{"formula": "Al3GaS4Se2", "sg": "Cm", "xc": "r2SCAN", "E_form [eV atom⁻¹]": -1.1}
{"formula": "CaYAgZn", "sg": "F-43m", "xc": "PET-MAD-S 1.6 (machine-learned potential)", "E_form [eV atom⁻¹]": -0.3}
{"formula": "Pd9Al2Sn", "sg": "P-3m1", "xc": "TM", "E_form [eV atom⁻¹]": -0.6}
{"formula": "ZrTa2W3", "sg": "P4/mmm", "xc": "revTPSS", "E_form [eV atom⁻¹]": 0.0}
{"formula": "Cd5STe3Se", "sg": "P1", "xc": "PBEsol", "E_form [eV atom⁻¹]": -0.5}
{"formula": "Ti2Os3P2", "sg": "R3m", "xc": "PET-OMat-S (machine-learned potential)", "E_form [eV atom⁻¹]": -0.4}
{"formula": "AlRh", "sg": "I41/amd", "lab value": "AlRh (Pm-3m): formation enthalpy -212.7 kJ/mol (powder, direct synthesis calorimetry)", "xc": "HSE06", "remark": "doubtful: it includes the strain energy of another functional's geometry", "E_form [eV atom⁻¹]": -0.9}
{"formula": "SnBiTe3", "sg": "R-3", "xc": "LDA", "E_form [eV atom⁻¹]": -0.1}
{"formula": "Cd3SSe2", "sg": "Immm", "xc": "BEEF-vdW", "E_form [eV atom⁻¹]": -0.5}
{"formula": "Ti2N2O", "sg": "Cmc21", "xc": "LDA", "remark": "doubtful: it includes the strain energy of another functional's geometry", "E_form [eV atom⁻¹]": -2.0}
{"formula": "CdGa4Bi4S", "sg": "R3m", "xc": "BEEF-vdW", "remark": "doubtful: it includes the strain energy of another functional's geometry", "E_form [eV atom⁻¹]": -0.1}
{"formula": "La6Zn4AlSn", "sg": "I4/mmm", "xc": "r2SCAN", "E_form [eV atom⁻¹]": -0.4}
{"formula": "Mg4ZrAg", "sg": "P4/mmm", "xc": "PBEsol", "E_form [eV atom⁻¹]": -0.1}
{"formula": "TaVGe", "sg": "P4/nmm", "xc": "HSE06", "remark": "doubtful: it includes the strain energy of another functional's geometry", "E_form [eV atom⁻¹]": -0.5}
{"formula": "Cs2Ca2AsSb", "sg": "P4mm", "xc": "vdW-DF", "E_form [eV atom⁻¹]": -1.1}
{"formula": "CrAu8", "sg": "I4/mmm", "xc": "AM05", "remark": "doubtful: it includes the strain energy of another functional's geometry", "E_form [eV atom⁻¹]": 0.0}